DFT results

NiCo<sub>2</sub>B in Pnma; PET-OMat-S (machine-learned potential); mean atomic volume: 9.4 Å^3/atom
Sc<sub>2</sub>Te<sub>2</sub>Se in I-4m2; DFT-PBEsol; density of electronic states g(E) within roughly 0.2 eV on either side of the Fermi level: 0.241 states/eV per atom
TiTaN<sub>2</sub> in P-6m2, under an applied pressure of 4 GPa; DFT (LDA); mean atomic volume: 9.6 Å^3/atom
PbI<sub>2</sub>, two-dimensional (2D) nanosheet; DFT-PBEsol; theoretical E<sub>g</sub>: 2.45 eV
ZnSnO<sub>2</sub> in P4mm; vdW-DF-cx; reciprocal of the direction-averaged inverse hole effective mass: 1.190 m_e; stiffness matrix element C11: 84.14 GPa; stiffness matrix element C12: 79.41 GPa; stiffness matrix element C13: 2.66 GPa; stiffness matrix element C33: 7.70 GPa
Cs<sub>2</sub>Zn<sub>2</sub>Sb<sub>2</sub>SeS<sub>5</sub> in Cm; PBE+D3(BJ) (remark: doubtful: it includes the strain energy of another functional's geometry); enthalpy of formation: -0.77 eV/atom
TaPtSe<sub>4</sub> in C2/c; optB88-vdW; density of electronic states g(E) within roughly 0.4 eV on either side of the Fermi level: 0.502 states/eV per atom
GeSiC2 in P3m1, +3.6% biaxial strain in the (11-20) plane, other dimensions held; DFT-PBEsol; frequency of the lowest Γ-point optical mode (negative values denote imaginary frequencies): 201.0 cm-1
K2BiAsSnS6 in P3, +2% biaxial strain in the (0001) plane; DFT-r2SCAN; effective mass of electrons: 0.66 m_e
BaSrTi<sub>2</sub>O<sub>6</sub> in Pm, uniaxial strain ∥ [100]: +1.5%; LDA+U; effective mass of electrons: 0.76 m_e
GaAlBi<sub>2</sub> in P3m1, uniaxial strain ∥ [0001]: -2.4%; DFT-PBEsol; mean atomic volume: 31.4 Å^3/atom
MgI2 in R-3m; PBE+D3(BJ); mean atomic volume: 33.6 Å^3/atom [experimental value: MgI2 (P-3m1): volume 34.18 Å³/atom (150 K, diffraction)]
Cd<sub>3</sub>Mg<sub>4</sub>O<sub>7</sub> in Imm2, uniaxially strained by +1% along [010], zero transverse strain; DFT-r2SCAN; effective mass of electrons: 0.28 m_e
Ga<sub>5</sub>AlP<sub>6</sub> in C222, (001) plane strained biaxially by -2.4%; DFT-r2SCAN; effective mass of electrons: 0.33 m_e
HfGeO4 in P-4m2, on the lattice of HfTiO4; DFT-HSE06; theoretical lowest direct bandgap: 2.320 eV
BaSnNb<sub>2</sub>O<sub>6</sub> in P4/mmm, (001) plane strained biaxially by -1%; SevenNet-0 (machine-learned potential); mean atomic volume: 13.9 Å^3/atom
Al2NP in P-4m2; DFT-PBE (remark: doubtful); density of electronic states g(E) within roughly 0.2 eV on either side of the Fermi level: 0.082 states/eV per atom
CdPbAs<sub>2</sub> in P-4m2; DFT-PBEsol (remark: doubtful); density of electronic states g(E) within roughly 0.2 eV on either side of the Fermi level: 0.144 states/eV per atom
LaO in Fm-3m, on the lattice of SmO; DFT-PBEsol; stiffness matrix element C44: 45.53 GPa
Y<sub>2</sub>CdSe<sub>4</sub> in Fd-3m; PBEsol0; theoretical E<sub>g</sub>: 2.06 eV
Cd2ZnSSe2 in Cm, -2% biaxial strain in the (100) plane; DFT-r2SCAN; a-axis length: 15.62 Å; cell length b: 4.064 Å; c-axis lattice parameter: 9.813 Å; mass density: 5.290 g/cc; avg. NN distance r<sub>NN</sub>: 2.489 Å; shortest bond length from S to its first coordination sphere: 2.377 Å
OsSbSe in P2<sub>1</sub>/c; DFT (LDA); theoretical lowest direct bandgap: 1.282 eV
Pb<sub>3</sub>ZrTi<sub>2</sub>O<sub>9</sub> in P4mm; DFT-PBEsol; mean atomic volume: 13.1 Å^3/atom
CoPtPdNi in Pmmm; RPBE; density of electronic states g(E) within roughly 0.2 eV on either side of the Fermi level: 1.314 states/eV per atom; average electron speed at the Fermi level: 2.823 10⁵ m/s; spin polarisation in the vicinity of the Fermi level: -69.51 %; largest atomic spin magnetic moment: 1.923 μ_B